DFT results

When a Ni-for-Zn substitution (site 2 of 3) in Y$_{6}$Zn$_{5}$Sn [C2/m] (1 out of 10) is calculated with r2SCAN meta-GGA, the cell parameter a is 8.779 angstrom, the cell parameter along the b axis is 15.21 angstrom, the length of lattice vector c is 5.066 angstrom, the ⟨d$_{NN}$⟩ (dopant site, 8-fold coordination) is 2.999 angstrom and the relative variation of the volume per atom is -1.406 %.
We ran r2SCAN meta-GGA on a Cu-for-Pd substitution in PdNi$_{4}$AlP [P4/mmm] (1 out of 4) and found that its cell parameter a is 3.618 angstrom, its length of lattice vector c is 6.299 angstrom, its ⟨d$_{NN}$⟩ (dopant site, 12-fold coordination) is 2.561 angstrom and its relative variation of the volume per atom is -0.909 %.
We ran r2SCAN meta-GGA on Ag$_{4}$Al$_{3}$ [R3] and found that its cell parameter a is 7.594 angstrom and its length of lattice vector c is 6.895 angstrom.
When NbRh [P4/mmm] is calculated with r2SCAN meta-GGA, the cell parameter a is 2.852 angstrom and the length of lattice vector c is 3.843 angstrom. Experiment gives it a = 2.842, c = 3.809 Å (diffraction).
We ran r2SCAN meta-GGA on ordered Ga$_{0.8}$Al$_{0.2}$Sb [I$\bar{4}$m2] and found that its cell parameter a is 4.349 angstrom and its length of lattice vector c is 30.63 angstrom.
We ran r2SCAN+rVV10 on a Nb-for-Ta substitution in TaSnPtS$_{6}$ [P1] (1 out of 4) and found that its cell parameter a is 3.544 angstrom, its cell parameter along the b axis is 5.804 angstrom and its length of lattice vector c is 9.344 angstrom.
When a Br-for-F substitution in K$_{3}$SeO$_{4}$F [I4/mcm] (1 out of 4) is calculated with r2SCAN meta-GGA, the cell parameter a is 7.623 angstrom, the length of lattice vector c is 11.43 angstrom, the ⟨d$_{NN}$⟩ (dopant site, 6-fold coordination) is 3.081 angstrom and the relative variation of the volume per atom is 9.557 %.
When ScHfIrCu [F$\bar{4}$3m] is calculated with r2SCAN meta-GGA, the cell parameter a is 6.471 angstrom, the calculated density is 11.74 g/cm3, the average distance from each atom to its closest neighbor is 2.802 angstrom and the minimum distance between any two atoms is 2.802 angstrom.
When SrAcFeO$_{4}$ [I4mm] is calculated with r2SCAN meta-GGA, the cell parameter a is 3.887 angstrom and the length of lattice vector c is 13.11 angstrom.
When an I-for-Se substitution (site 1 of 3) in ZrSn$_{4}$S$_{7}$Se$_{3}$ [P3m1] (1 out of 9) is calculated with r2SCAN+D3(BJ), the cell parameter a is 3.717 angstrom, the length of lattice vector c is 30.36 angstrom, the ⟨d$_{NN}$⟩ (dopant site, 3-fold coordination) is 3.032 angstrom and the relative variation of the volume per atom is 1.635 %.
When Mg$_{2}$CdZnTe$_{4}$ [Amm2] is calculated with HSE06 hybrid DFT, the cell parameter a is 4.524 angstrom, the cell parameter along the b axis is 9.071 angstrom and the length of lattice vector c is 12.84 angstrom.
We ran r2SCAN meta-GGA on CsKAgSb [P2$_{1}$/m] and found that its cell parameter a is 6.467 angstrom, its cell parameter along the b axis is 6.428 angstrom and its length of lattice vector c is 7.647 angstrom.
When P substituting for S (next to 2 Hf and 1 Sb) in a sheet of HfSbS4 (1 in 24) is calculated with r2SCAN meta-GGA, the cell parameter a is 3.680 angstrom, the cell parameter along the b axis is 6.463 angstrom, the distance between the outermost atomic planes is 3.039 angstrom, the ⟨d$_{NN}$⟩ (dopant site, 3-fold coordination) is 2.569 angstrom and the areal strain based on area per atom is -0.419 %.
When Hf2ZrSe4Te2 [Cm] is calculated with HSE06+D3, the cell parameter a is 14.60 angstrom, the cell parameter along the b axis is 3.835 angstrom, the length of lattice vector c is 9.321 angstrom, the calculated density is 6.821 g/cm3, the average distance from each atom to its closest neighbor is 2.702 angstrom and the interaxial angle β in the conventional cell is 108.0 °.
We ran r2SCAN+D3(BJ) on WMoS$_{3}$Se [Pmc2$_{1}$] and found that its cell parameter a is 3.203 angstrom, its cell parameter along the b axis is 5.540 angstrom and its length of lattice vector c is 12.57 angstrom.
We ran r2SCAN meta-GGA on an In-for-Ti substitution in cadmium metatitanate [Pmc2$_{1}$] (1 out of 8) and found that its cell parameter a is 7.748 angstrom, its cell parameter along the b axis is 5.333 angstrom, its length of lattice vector c is 5.469 angstrom, its ⟨d$_{NN}$⟩ (dopant site, 6-fold coordination) is 2.129 angstrom and its relative variation of the volume per atom is 2.518 %.
When BeAs2 [C2/c] is calculated with r2SCAN meta-GGA, the cell parameter a is 10.70 angstrom, the cell parameter along the b axis is 10.70 angstrom, the length of lattice vector c is 8.358 angstrom and the interaxial angle β in the conventional cell is 108.6 °.
We ran GGA-PBEsol on a Mn-for-Co substitution in CoAgAl$_{2}$ [I$\bar{4}$m2] (1 out of 9) and found that its cell parameter a is 3.664 angstrom, its length of lattice vector c is 8.166 angstrom, its ⟨d$_{NN}$⟩ (dopant site, 12-fold coordination) is 2.723 angstrom and its relative variation of the volume per atom is 0.753 %.
We ran HSE06 hybrid DFT on Cs2ThI6 [Fm-3m] and found that its cell parameter a is 12.28 angstrom, its calculated density is 4.513 g/cm3, its average distance from each atom to its closest neighbor is 3.346 angstrom and its minimum distance between any two atoms is 3.061 angstrom.
When a Sb-for-Si substitution (site 1 of 4) in Sn$_{4}$Si$_{4}$C$_{3}$Ge$_{5}$ [P1] (1 out of 8) is calculated with r2SCAN meta-GGA, the cell parameter a is 3.890 angstrom, the cell parameter along the b axis is 8.636 angstrom, the length of lattice vector c is 10.13 angstrom, the ⟨d$_{NN}$⟩ (dopant site, 4-fold coordination) is 2.549 angstrom and the relative variation of the volume per atom is 2.693 %.
When Ru substituting for Ge in ilmenite-type MgGeO3 [R-3] (12.5% Ru) is calculated with HSE06 hybrid DFT, the cell parameter a is 4.966 angstrom, the length of lattice vector c is 13.75 angstrom, the ⟨d$_{NN}$⟩ (dopant site, 6-fold coordination) is 1.979 angstrom and the relative variation of the volume per atom is 1.246 %.
We ran r2SCAN meta-GGA on Bi substituting for Se (site 4 of 5) in a sheet of Ga6Se5S (1 in 15) and found that its cell parameter a is 3.746 angstrom, its cell parameter along the b axis is 19.46 angstrom, its distance between the outermost atomic planes is 5.347 angstrom, its ⟨d$_{NN}$⟩ (dopant site, 3-fold coordination) is 2.744 angstrom and its areal strain based on area per atom is 0.211 %.
When ordered Ba$_{0.25}$Ca$_{0.75}$Al$_{2}$ [Cm] is calculated with r2SCAN meta-GGA, the cell parameter a is 9.954 angstrom, the cell parameter along the b axis is 5.741 angstrom and the length of lattice vector c is 9.960 angstrom.
When Rb$_{3}$CrF$_{6}$ [Fm$\bar{3}$m] is calculated with HSE06 hybrid DFT, the cell parameter a is 9.099 angstrom, the calculated density is 3.724 g/cm3, the average distance from each atom to its closest neighbor is 2.249 angstrom and the average distance from Rb to its 6 nearest neighbors is 3.038 angstrom. When it is measured, a = 9.03 Å (cubic high-temperature form).